Calculations on GaAl (P-1) with r2SCAN meta-GGA yield an absorption of a small sphere in water (400 to 700 nm) of 1.7 μm²/μm³ and an absorption of a small sphere in water (700 to 1350 nm) of 0.64 μm²/μm³.
Calculations on orthorhombic IrRhZr2 (#63) with r2SCAN meta-GGA yield a reflectance (450 nm) of 47 %, a reflectance (550 nm) of 51 %, a reflectance (633 nm) of 53 % and a reflectance (650 nm) of 54 %.
Calculations on orthorhombic LaGe3 (#63) with r2SCAN meta-GGA yield an interband ε2 (3 eV) of 13 and an interband ε2 (5 eV) of 9.1.
Calculations on monoclinic Ba3OS2 (#15) with r2SCAN+rVV10 yield a mean electron mass of 1.50 m_e.
Calculations on monoclinic Ga2Ba3Si4 (#12) with r2SCAN meta-GGA yield an elastic constant (C44) of 44.3 GPa, an elastic constant (C55) of 40.8 GPa, an elastic constant (C66) of 42.6 GPa, an elastic constant (C15) of -10.8 GPa, an elastic constant (C25) of -0.6 GPa and an elastic constant (C35) of -4.9 GPa.
With r2SCAN meta-GGA, we obtain for orthorhombic VSrO3Cl (#62) a bulk modulus of 65 GPa.
With r2SCAN meta-GGA, we obtain for cubic Al5Mn24 (#217) an elastic constant (C11) of 182 GPa, an elastic constant (C12) of 20.8 GPa and an elastic constant (C44) of 50.8 GPa.
With r2SCAN meta-GGA, we obtain for monoclinic K4(H6TeO6)(P4O12)·2H2O (#15) a volume of 12.0 Å³/atom. When it is measured, the volume is 12.07 Å³/atom (diffraction).
With r2SCAN meta-GGA, we obtain for tetragonal NiMgSi (#129) a reflectance (450 nm) of 36 %, a reflectance (550 nm) of 44 %, a reflectance (633 nm) of 47 % and a reflectance (650 nm) of 49 %.
Calculations on rhombohedral Y8P3Te4S (#166) with r2SCAN+rVV10 yield a colour CIELAB (L*) of 59, a colour CIELAB (a*) of 3, a colour CIELAB (b*) of 3 and a colour CIELAB (C*) of 4.
Calculations on monoclinic GaNi2Ca2 (#15) with r2SCAN meta-GGA yield an elastic constant (C11) of 107 GPa, an elastic constant (C12) of 42.0 GPa, an elastic constant (C13) of 54.3 GPa, an elastic constant (C22) of 97.8 GPa, an elastic constant (C23) of 44.2 GPa and an elastic constant (C33) of 112 GPa.
Calculations on monoclinic TiInNiS3 (#11) with r2SCAN meta-GGA yield a band centre from the Fermi level (filled shells, Ti 3d) of -2.99 eV, an electrons per atom (filled shells, S 3p) of 4.6 and a band centre from the Fermi level (filled shells, S 3p) of -3.91 eV.